At the PBEsol level, a neutral Ge vacancy defect (site 4 of 5) in trigonal GeC [P3m1] (30-atom supercell) (remark: doubtful) shows a total spin magnetic moment of the cell of 2 μB.
In the lab, BiI3 (R-3) shows an ionisation energy of 6.3 eV (film, ultraviolet photoelectron spectroscopy). According to LDA, a free-standing 2D crystal of rhombohedral BiI3 (2-layer) has an E_vac − E_VBM of 6.47 eV.
At the rigid-ion Morse (force field) level, tetragonal ordered Ba0.5Sr1.5ZrSnO6 [I4mm] (remark: doubtful: the cell and its end members may not have kept one structure) shows a mixing enthalpy with respect to P4/mmm Ba2ZrSnO6 and P4/mmm Sr2ZrSnO6 of 0.476 meV per atom.
At the SCAN level, rhombohedral ordered Mg0.2Zn0.8S [R3m] shows a calculated maximum gap around the Fermi energy of 2.777 eV and a calculated energy separation between the highest filled and lowest empty states of 2.777 eV.